compound	symmetry	system	theory	volume [Å³/atom]	experimental value
KLiSe	P4/nmm	at 1.5 GPa	PBEsol	22.6	KLiSe (P4/nmm) at ambient pressure: volume 24.62 Å³/atom (diffraction)